First-principles data

| crystal | symmetry | system | lab value | functional | remark | result |
|---|---|---|---|---|---|---|
| Tl2MnGeTe4 | I-42m | - | volume = 30.70 Å³/atom (175 K, diffraction) | DFT (PBEsol) | - | average volume per atom 29.4 Å3/atom |
| wurtzite BN | - | - | BN (hexagonal layered (hBN), P63/mmc): size of the birefringence = 0.9 (single crystal, at 250 nm, optically negative, imaging spectroscopic ellipsometry); BN (phase not stated): electronic permittivity = 4.5, refractive index = 2.14 (ceramic, at 1e+06 nm, at 300 GHz, partly sample-dependent) | PBE+D3(BJ) | - | direction-averaged optical dielectric constant 4.601; directionally averaged long-wavelength refractive index 2.145; birefringence Δn (ne − no) 0.037 |
| CrMoN2 | P-3m1 | -1.5% biaxial strain in the (11-20) plane | - | DFT (PBE) | doubtful | average volume per atom 8.9 Å3/atom |
| AuLi | P63/mmc | - | - | DFT (PBEsol) | without LO-TO splitting | highest-frequency Γ mode without LO–TO splitting 351 cm⁻¹ |
| Pr₂O₃ | #164 | -1.5% strain applied along the [11̄00] axis | - | DFT (PBEsol) | - | net spin moment 0.80 μ_B/atom |
| TaNbCN | #160 | - | - | SevenNet-0 (machine-learned potential) | - | average volume per atom 11.2 Å3/atom |
| K₂LiVS₄ | #70 | biaxially strained by -2% in the (001) plane | - | PET-MAD-S 1.6 (machine-learned potential) | - | strain energy per atom 2.644 meV per atom; mean biaxial stress (tension positive) -0.856 GPa |
| Cs₄Au₆S₅ | #157 | - | volume = 32.04 Å³/atom (diffraction) | PET-OMat-S+D3(BJ) (machine-learned potential) | - | average volume per atom 32.2 Å3/atom |
| Ti3HfCN3 | R3m | - | - | optB88-vdW | - | calculated band gap 0.00 eV |
| Sn₇CuO₈ | #8 | - | - | hybrid DFT (HSE06) | - | net spin moment 0.06 μ_B/atom |
| NiFe | #166 | - | Fe0.5Ni0.5 (alloy, Fm-3m): saturation moment per atom = 1.56 μB (single crystal, 300 K, disordered, volume magnetization) | DFT (PBE) | - | net spin moment 1.62 μ_B/atom |
| Ni₃Cu₃InSn | #25 | in the unit cell of Ni₃Au₃InSn | - | AM05 | - | electronic DOS in a window of about ±0.2 eV centered on the Fermi energy 0.869 states/eV per atom; spin polarization ratio near the Fermi energy -16.16 %; largest on-site spin moment 0.258 Bohr magnetons |